Computed values

* L12 FePd3 (Pm-3m, #221): MS-B86bl density of states within about 0.4 eV of the Fermi level 0.819 states/eV per atom, spin polarisation near the Fermi level -40.91 %, largest spin moment on one atom 3.417 μB; vs measured: ordered moment 2.73 μB (ordered AuCu3 type, for Fe)
* Mg2InN (P6_3/mmc, #194), (11-20) surface, 8.0-Å-thick slab: DFT-r2SCAN work function 3.84 eV
* dimanganese boride (Mn2B) (I4/mcm, #140), vanadium substitutional on manganese, site fraction 1/16: SevenNet-l3i5 (machine-learned potential) substitution energy -0.29 eV
* Mg3Y3Cu2Zn (P31m, #157), palladium substitutional on copper, site fraction 1/6: DFT-r2SCAN substitution energy -1.48 eV
* Ca4Sn2N (I41/amd), (001) surface, 14.3 Å film: HSEsol calculated band gap 0.00 eV
* NbRuNiAl (I-4m2): DFT-PBEsol elastic constant C13 198.5 GPa, elastic constant C33 274.1 GPa, elastic constant C44 92.93 GPa, Poisson's ratio (Hill average) 0.361, longitudinal speed of sound in a polycrystal 6.030 km/s, transverse speed of sound in a polycrystal 2.812 km/s
* ordered Hf0.8Ti0.2N (I4/m, #87), (110) surface, 19.9-Å-thick slab: DFT-HSE06 work function 2.59 eV
* AgBiSb2Te4 (I4/mmm, #139): HISS calculated band gap 0.00 eV
* Rb2PdN2O4Cl2 (Cmce, #64), (100) surface, 7.6-Å-thick slab: r2SCAN+SOC ionization energy 5.26 eV
* SrYCuSe3 (P2_1/m, #11): DFT-r2SCAN volume 25.5 Å³/atom
* VSnS3Te (P3m1, #156), neutral sulfur antisite on the tellurium site, 24 atoms per supercell, pure elements as reference: HSE06+D3(BJ) (remark: doubtful: it includes the strain energy of another functional's geometry) defect formation energy -0.32 eV
* Ta6CoSn2 (P31m, #157), bismuth substitutional on tin, site fraction 1/6: r2SCAN+SOC density of states within about 0.4 eV of the Fermi level 0.586 states/eV per atom
* TiTa2VSi8 (C2, #5), neutral titanium antisite on the silicon site (next to 2 Si, 4 Ta and 2 V), 36 atoms per supercell, pure elements as reference: DFT-PBEsol defect formation energy -0.04 eV
* TiIrO4 (Pmn2_1, #31), (100) surface, 9.2-Å-thick slab: DFT-r2SCAN mean distance to the nearest neighbour 1.859 Å, distance between the film's outermost nuclei 7.830 Å, shortest distance between two atoms 1.795 Å
* Sc3CoIn3Ge2 (P31m, #157), arsenic substitutional on germanium, site fraction 1/6: r2SCAN+SOC (remark: doubtful: it includes the strain energy of another functional's geometry) substitution energy -0.21 eV
* TiMnGaC (P-6m2), neutral Ti vacancy, 32-atom cell, from the pure elements: DFT-PBEsol defect formation energy 4.19 eV
* ZrNbRuC (P-6m2, #187), (11-20) surface, 6.2-Å-thick slab: DFT-HSE06 (remark: doubtful: it includes the strain energy of another functional's geometry) surface energy 2.27 J/m2
* PtAg2 (P2/m, #10): PET-MAD-S 1.6 (machine-learned potential) energy of formation -0.01 eV/atom
* MnGa12 (Im-3, #204), (001) surface, 7.5-Å-thick slab: DFT-HSE06 spin polarisation near the Fermi level -3.94 %, largest spin moment on one atom 3.852 μB
* Ti2Ag (I4/mmm), Pb substituting for Ag, 1 in 9: rev-vdW-DF2 substitution energy 0.47 eV
* Sc3RuGa2Al3 (P31m, #157), tin substitutional on gallium, site fraction 1/6: SCAN+rVV10 density of states within about 0.4 eV of the Fermi level 0.467 states/eV per atom
* Rb4Hg2O (C2/m): DFT-r2SCAN lattice constant a 17.36 Å, lattice constant b 4.320 Å, lattice constant c 7.255 Å, density 4.634 g/cm³, mean distance to the nearest neighbour 2.801 Å, β of the conventional cell 91.44 °
* Nb8Pt, (110)-oriented slab, around 14 angstroms thick, outermost niobium swapped out for tantalum: DFT-r2SCAN density of states within about 0.2 eV of the Fermi level 0.869 states/eV per atom
* C15 SmRh2: DFT-HSE06 density of states within about 0.4 eV of the Fermi level 1.537 states/eV per atom, spin polarisation near the Fermi level 75.45 %, largest spin moment on one atom 5.490 μB
* Zn7Se6Te (Imm2, #44), neutral selenium vacancy (site 1 of 3), 28 atoms per supercell, pure elements as reference: DFT-PBEsol defect formation energy 3.46 eV
* Ag2CrO2 (P-3m1), neutral Ag-on-Cr antisite, 35-atom cell, from the pure elements: DFT-PBEsol defect formation energy 5.21 eV
* silicon ditelluride (SiTe2) (P2_1/c, #14), 2D form, 2 layers thick: HSE03 calculated smallest direct gap 1.933 eV
* Ti2Mo5 (R-3m): DFT-r2SCAN density of states within about 0.2 eV of the Fermi level 0.763 states/eV per atom
* CuAl7 (P4/mmm), neutral Cu-on-Al antisite (site 4 of 4), 32-atom cell: DFT (LDA) density of states within about 0.4 eV of the Fermi level 0.356 states/eV per atom
* Pt5ZnAl2 (Cmmm, #65), neutral zinc vacancy, 32 atoms per supercell, pure elements as reference: DFT-PBEsol defect formation energy 2.10 eV
* RbZnInAs2 (C2/m): r2SCAN+D4+SOC hole mass (harmonic mean over directions) 0.284 m_e
* LaRhNiSnSb (Cmme, #67), bismuth substitutional on antimony, site fraction 1/6: DFT-HSE06 density of states within about 0.4 eV of the Fermi level 0.433 states/eV per atom